DFT results

When Cu₄GeNi₂O₁₀Si [#8] (+2.25% uniaxial deformation along [001]) is calculated with PET-OMat-S (machine-learned potential), the average volume per atom is 12 Å3/atom.
When LaCmBr3Cl3 [P-6] (+1.5% uniaxial strain along [11-20]) is calculated with MVS, the magnetic moment is 0.9 μB per atom.
When Fe2S3 [P-31c] is calculated with r2SCAN meta-GGA, the near-Fermi-level density of states (DOS, window half-width ≈ 0.4 eV) is 0.520 states/eV per atom, the spin polarisation near the Fermi level is -57.52 % and the highest spin magnetic moment among all atomic sites is 1.182 μ_B.
When CaLa₂P₄Ti [#10] is calculated with HSE06 hybrid DFT, the calculated VBM–CBM gap is 0.0 eV.
We ran OFR2 on GaLaRu₂ [#63] (remark: doubtful: it includes the strain energy of another functional's geometry) and found that its ΔHf is -0.3 eV atom⁻¹.
We ran r2SCAN meta-GGA on Co₃W [#223] (FM state) and found that its ΔHf is 0.2 eV atom⁻¹.
We ran rVV10 on C₂O₄P₄Se₃ [#15] and found that its frequency of the lowest Γ-point optical mode (negative values denote imaginary frequencies) is -37.72 1/cm.
We ran DFT (PBEsol) on Co₅Ge₃Ni [#193] and found that its average volume per atom is 11 Å3/atom.
When BaCaHP [#186] is calculated with evGW0@PBEsol, the calculated lowest direct bandgap is 2.896 eV.
We ran HSE06 hybrid DFT on OTe₄Zn₅ [#82] and found that its calculated VBM–CBM gap is 1.5 eV.
We ran HSE06+D3(BJ) on C₁₆H₂₂Br₆F₂P₂Sn [#2] and found that its calculated lowest direct bandgap is 2.573 eV and its orientationally averaged effective hole mass (harmonic average) is 3.324 mₑ.
When MgSTe₃Zn₃ [#160] is calculated with mBJ, the orientationally averaged effective hole mass (harmonic average) is 0.400 mₑ.
We ran DFT (PBEsol) on Ba₂BrKO₆ [#225] and found that its average volume per atom is 15 Å3/atom.
We ran MACE-MPA-0+D3(BJ) (machine-learned potential) on Ca₂O₈SnTi₂ [#12] (+1.5% uniaxial deformation along [001]) and found that its average volume per atom is 13 Å3/atom.
We ran DFT (PBEsol) on AsGaIn₃Sb₃ [#6] and found that its ΔHf is -0.1 eV atom⁻¹.
When Al₈Cu [#139] is calculated with DFT (PBEsol), the average volume per atom is 16 Å3/atom.
We ran HSE06 hybrid DFT on PbS₄Te₂Zn₅ [#146] and found that its average volume per atom is 25 Å3/atom.
When CaGe4O9 [C2] (+1% biaxial strain in the (010) plane) is calculated with r2SCAN meta-GGA, the cell length a is 7.290 Å, the unit-cell edge length b is 11.02 Å, the unit-cell parameter c is 4.774 Å, the theoretical density is 4.578 g/cm^3, the mean NN distance is 1.811 Å and the shortest bond length from O to its first coordination sphere is 1.749 Å. In the lab, unstrained CaGe4O9 (hexagonal) shows a density of 4.61 g/cm³.
When Al₂As₃In₂N [#38] is calculated with WC (remark: doubtful: the average over energy may be far from the value at the Fermi level itself, and can even change the other way), the near-Fermi-level density of states (DOS, window half-width ≈ 0.2 eV) is 0.130 states/eV per atom.
We ran DFT (PBEsol) on IrRh₂Sc [#123] and found that its ΔHf is -0.6 eV atom⁻¹.
When HfCo4Zn2Ge [P4/mmm] is calculated with PBEsol+SOC, the near-Fermi-level density of states (DOS, window half-width ≈ 0.2 eV) is 0.416 states/eV per atom.
When B₆CrNbTa₄ [#10] (lattice parameters set to CrTa₄NbC₆ values) is calculated with r2SCAN meta-GGA, the ΘD (elastic) is 604.1 K.
When RbMgAs [P4/nmm] is calculated with r2SCAN meta-GGA, the B0 is 27 GPa.
When SeSr₄Te₃ [#65] (under uniaxial strain of +2.4% in the [100] direction, other dimensions fixed) is calculated with r2SCAN meta-GGA (remark: doubtful), the CBM effective mass is 0.37 mₑ.
When Ta2Pt [I4/mcm] is calculated with r2SCAN meta-GGA, the average volume per atom is 18 Å3/atom.
When InNaSe₂ [#122] (lattice parameters set to NaInS₂ values) is calculated with r2SCAN+rVV10, the calculated VBM–CBM gap is 2.2 eV.
We ran DFT (PBEsol) on CdO₅RhSr₂ [#71] ((001) in-plane biaxial strain of -2.25%) and found that its near-Fermi-level density of states (DOS, window half-width ≈ 0.2 eV) is 0.222 states/eV per atom, its ΔE vs. the undeformed cell is 11.99 meV/atom and its average in-plane normal stress (+ tensile, − compressive) is -6.202 GPa.
We ran r2SCAN meta-GGA on B₄Nb₃ [#71] and found that its longest Nb bond length in the first coordination shell is 2.577 Å.
We ran PET-OMat-S (machine-learned potential) on NiS₄Sc₂ [#227] (remark: not the ground state) and found that its longitudinal wave velocity of the polycrystalline aggregate is 5.253 km s⁻¹, its aggregate shear-wave velocity VS is 2.339 km s⁻¹ and its ΘD (elastic) is 288.9 K.
When tetragonal HfO₂ is calculated with HSE06 hybrid DFT, the average volume per atom is 11 Å3/atom. Measurements on HfO2 (P21/c) find a volume of 11.53 Å³/atom (diffraction).
When HgMn₄O₅ [#87] (FM state) is calculated with AM05, the near-Fermi-level density of states (DOS, window half-width ≈ 0.4 eV) is 0.320 states/eV per atom, the spin polarisation near the Fermi level is 61.55 % and the highest spin magnetic moment among all atomic sites is 3.897 μ_B.
We ran HSE06 hybrid DFT on In3BAs2Sb2 [Pmm2] and found that its near-Fermi-level density of states (DOS, window half-width ≈ 0.2 eV) is 0.084 states/eV per atom.